Computed values

Crystal & Symmetry & Case & Theory & Remark & Result & measured \\
\hline
HfPdSi & No. 62 & - & PBE & - & cell parameter a 6.604 Å; unit cell dimension b 3.881 Å; cell parameter along the c axis 7.610 Å & a = 6.57, b = 3.874, c = 7.565 Å (diffraction, on the paper's own axes) \\
ScInAlN3 & No. 44 & - & PBEsol & - & cell parameter a 3.102 Å; unit cell dimension b 4.478 Å; cell parameter along the c axis 9.312 Å; density 5.875 g/cm3; avg. NN distance rNN 2.125 Å; average bond length from In to its 6 closest atoms 2.271 Å & - \\
MgSc2Ga2(100) surface & No. 127 & slab thickness = 14.5 Å & revPBE & - & electron work function 3.4 eV & - \\
ScTaC2 & No. 166 & S on the C site (S_C), 1 out of 14 & BLYP & - & average DOS within approximately ±0.4 eV of the Fermi level 0.163 states/eV per atom & - \\
ordered Zr0.5Ti0.5(10-10) surface & No. 164 & slab thickness = 5.3 Å & optB86b-vdW & - & electron work function 4.0 eV & - \\
GeIn2Te4 & No. 160 & atomically thin sheet, 1-layer-thick film & rev-vdW-DF2 & - & calculated energy gap 0.0 eV & - \\
Ti3Ta2Nb3C4 & No. 156 & - & PET-OMAD-S (machine-learned potential) & - & bulk modulus 177 GPa & - \\
ordered AgAsS1.5Te0.5Se & No. 8 & - & PET-OMat-S (machine-learned potential) & doubtful: the cell and its end members may not have kept one structure & Ag2As2S3Te3–Ag2As2S3Se3 mixing energy (Cm endmembers as reference) 2.287 meV per atom & - \\
CsCl-type cobalt monosilicide(110) surface & No. 221 & slab thickness = 7.8 Å & MACE-MPA-0 (machine-learned potential) & - & surface formation energy 1.1 J m-2 & - \\
CsCl-type cobalt aluminide(110) surface & - & slab thickness = 12.0 Å & PBEsol & - & electron work function 5.0 eV & - \\
rock-salt silver(I) chloride(001) surface & No. 225 & slab thickness = 16.3 Å & TPSS & - & calculated energy gap 1.1 eV & bulk AgCl (Fm-3m): band gap = 3.2 eV (indirect) \\
C49 TiSi2 & Cmcm & (001) surface, 5.3 Å film & PBE & doubtful: it includes the strain energy of another functional's geometry & surface formation energy 1.7 J m-2 & - \\
zinc(II) selenide & No. 119 & neutral H interstitial defect (H_i), Se-rich chemical potentials, 32 atoms per supercell, biaxial ε∥ = +1.2% in (001) & MACE-MPA-0 (machine-learned potential) & - & formation energy 1.4 eV & - \\
Hg2CdTe3 & C2 & under -1.2% of biaxial strain in the (001) plane (on the ordered crystal's own axes) & PBE & - & calculated largest Eg near the Fermi energy 0.649 eV; calculated E_gap (HOMO-LUMO) 0.649 eV & - \\
Cs2MoTlF6(110) surface & No. 225 & slab thickness = 10.1 Å & PBE & - & E_vac − E_VBM 3.1 eV & - \\
GeSi3C3Sn & R3m & - & PBEsol & - & enthalpy of formation 0.3 eV atom⁻¹ & - \\